crystal & space group & theory & atomic volume [Å3/atom] & experimental value \\
\hline
palmierite-type Ba3Nb2O8 & R-3m & HSE06 & 17.5 & volume = 17.29 Å³/atom (diffraction) \\
VMoPt$_8$ & P4/m & SevenNet-0 (machine-learned potential) & 15.4 & - \\